We ran GGA-PBE on hexagonal La2O3 (-1.5% biaxial strain parallel to (11-20)) and found that its V/N is 16.6 Å3/atom. Measurements on unstrained La2O3 (Ia-3) find a volume of 18.62 Å³/atom (diffraction).
When trigonal Al2NAs (No. 156) is calculated with GGA-PBE, the V/N is 16.3 Å3/atom.
We ran GGA-PBEsol on rutile SnO2 (P42/mnm) (+1% biaxial strain in the (001) plane) and found that its V/N is 12.3 Å3/atom. When unstrained SnO2 (P42/mnm) is measured, the volume is 11.97 Å³/atom (diffraction).
We ran r²SCAN on cubic La2CuTiS6 (No. 225) and found that its V/N is 20.5 Å3/atom.